Calculated properties

Q: What does HSE06 give for molybdenum diarsenide in Cmc2₁, #36 (pressurized to 3 GPa)?
A: The density of states within about 0.2 eV of the Fermi level is 0.091 states/eV per atom.

In the lab, Ga0.5In0.5As (alloy) shows a band gap of 0.8 eV (polycrystal, 100 K, direct, n = 5e16 to 2.5e18 cm-3, photoconductivity).
Q: What does HSE06 give for InGaAs2 in R-3m (+1.5% biaxial strain in the (11-20) plane, other dimensions held)?
A: The calculated band gap is 0.00 eV.

Task: estimate the r2SCAN result for Fe₂Ni in Immm, #71 (remark: doubtful: it relaxed to a cell whose proportions differ from the given one's by over 8%).
Answer: net magnetic moment 2.16 μB/atom

Q: What does PET-OMat-S (machine-learned potential) give for B₄CoNi₂Pd in Pm, #6?
A: The bulk modulus is 250 GPa.

Task: estimate the HSE06 result for PPbPt₅ in P4/mmm, #123 (-1.2% isotropic strain within the (110) plane).
Answer: calculated band gap 0.00 eV

Q: What does HSE06+D3 give for F₂H₂Sn in C2/c, #15 (pressurized to 4 GPa)?
A: The calculated smallest direct gap is 6.948 eV and the hole mass (harmonic mean over directions) is 0.758 m_e.

Task: estimate the HSE06 result for Be₂Hg₅S₈Zn in C2, #5.
Answer: density 6.441 g/cm³, mean distance to the nearest neighbour 2.271 Å, lattice constant a 7.932 Å, lattice constant b 11.00 Å, lattice constant c 7.936 Å and β of the conventional cell 90.01 °

In the lab, C2H2N6O4 (P21/c) at ambient pressure shows a volume of 11.47 Å³/atom (293 K, diffraction).
Q: What does r2SCAN+D3(BJ) give for C2H2N6O4 in P21/c (at 6 GPa)?
A: The volume is 8.9 Å³/atom.

Q: What does PBEsol give for Mo₂Ni in I4/mcm, #140 (-1.6% isotropic strain within the (001) plane)?
A: The volume is 13.5 Å³/atom.

Task: estimate the r2SCAN+rVV10 result for VNb2S3Se3 in P3m1.
Answer: net magnetic moment 0.13 μB/atom

Task: estimate the r2SCAN result for CrHf₅N₆ in C2/m, #12 (remark: not the ground state; doubtful: the run may have ended in a false, metastable or unconverged electronic or spin state).
Answer: density of states within about 0.4 eV of the Fermi level 0.491 states/eV per atom and largest spin moment on one atom 0.000 μB

Q: What does PBEsol give for SrCaS2O8 in R-3 (+1.6% uniaxial strain along [0001])?
A: The hole mass (harmonic mean over directions) is 2.597 m_e, the energy relative to the unstrained cell is 0.293 meV/atom and the uniaxial stress, positive in tension is 0.723 GPa.

Experiment gives NpSn3 (Pm-3m) an ordered moment of 0.3 μB (AuCu3 type, for Np, Mössbauer resonance).
Task: estimate the HISS result for NpSn₃ in Pm-3m, #221.
Answer: density of states within about 0.4 eV of the Fermi level 0.442 states/eV per atom and largest spin moment on one atom 3.924 μB

Task: estimate the mBEEF result for pyrite iridium oxide (+3% (001) biaxial strain, out-of-plane dimension fixed).
Answer: density of states within about 0.4 eV of the Fermi level 0.658 states/eV per atom

Experimentally, unstrained PdSe2 (Pbca) has a volume of 21.20 Å³/atom (diffraction).
Task: estimate the optPBE-vdW result for palladium diselenide in P2₁/c, #14 (-2% isotropic strain within the (010) plane).
Answer: volume 22.6 Å³/atom

Q: What does HISS give for WC-type molybdenum monocarbide (+1.5% (0001) biaxial strain, out-of-plane dimension fixed)?
A: The density of states within about 0.2 eV of the Fermi level is 0.150 states/eV per atom.

Task: estimate the PBEsol+DMFT result for YCr2AlO6 in R3.
Answer: largest lasting moment of a d shell in the paramagnet 2.912 μB and largest instantaneous moment of a d shell 3.054 μB

Task: estimate the r2SCAN result for MnCoAl2 in P4/mmm (on the lattice of MnCoZn2).
Answer: net magnetic moment 0.99 μB/atom

Task: estimate the HISS result for As₅Cu₄Y₂ in I4/mmm, #139.
Answer: density of states within about 0.4 eV of the Fermi level 0.233 states/eV per atom

Task: estimate the PBEsol result for C₆Mo₂Si₃V in P3m1, #156 (+3% [1-100] uniaxial strain).
Answer: volume 11.3 Å³/atom

Q: What does SevenNet-0 (machine-learned potential) give for calcite-type iron borate (+2% [0001] uniaxial strain)?
A: The energy relative to the unstrained cell is 1.705 meV/atom and the uniaxial stress, positive in tension is 2.951 GPa.

Task: estimate the MACE-MPA-0 (machine-learned potential) result for NiRuSi₃Ti in Pm, #6.
Answer: formation energy -0.50 eV/atom

Q: What does LDA give for BaBi₂Sn in Cmcm, #63 (+3% isotropic strain within the (100) plane)?
A: The calculated band gap is 0.00 eV.

Task: estimate the PBEsol result for FeCo3Zn4 in P4/mmm (-3% biaxial strain in the (001) plane).
Answer: volume 11.5 Å³/atom

Q: What does PBEsol give for As₃Fr₈Pd₄Sb in Imm2, #44?
A: The density of states within about 0.4 eV of the Fermi level is 0.598 states/eV per atom.

Q: What does MACE-MPA-0 (machine-learned potential) give for GeMg₂O₆Sn₃ in Cm, #8?
A: The volume is 17.8 Å³/atom.

Task: estimate the HSE06 result for BiGaMg₂O₆ in R3, #146.
Answer: mean electron effective mass 0.36 m_e

Task: estimate the HSE06 result for Co₇Hf₂ in C2/m, #12 (remark: doubtful: it relaxed to a cell whose proportions differ from the given one's by over 8%).
Answer: calculated band gap 0.00 eV

Task: estimate the PBEsol result for ordered Si₀.₁₂₅Ge₀.₈₇₅ in P-4m2, #115 (pressurized to 1.5 GPa).
Answer: calculated smallest direct gap 0.479 eV

Q: What does GW (G0W0@r2SCAN) give for MgMn4Se2Te3 in I-4m2 (spins alternating (100) planes)?
A: The calculated band gap is 3.09 eV.

Q: What does mTASK give for Mo₂Se₃Te₅W₂ in Cm, #8 (remark: doubtful)?
A: The hole mass (harmonic mean over directions) is 1.096 m_e.

In the lab, TiAl3 (I4/mmm) shows a C44 of 92 GPa (tetragonal, single crystal), a Poisson's ratio of 0.196 (ultrasonic pulse echo) and a Debye temperature of 681 K (single crystal, 295 K, from elastic constants, ultrasonic velocities).
Q: What does EAM (force field) give for D022 TiAl3 in I4/mmm (remark: doubtful: it relaxed to a cell whose proportions differ from the given one's by over 8%)?
A: The elastic constant C44 is 24.45 GPa, the Poisson's ratio (Hill average) is 0.316, the longitudinal speed of sound in a polycrystal is 4.922 km/s, the transverse speed of sound in a polycrystal is 2.552 km/s and the elastic Debye temperature is 330.3 K.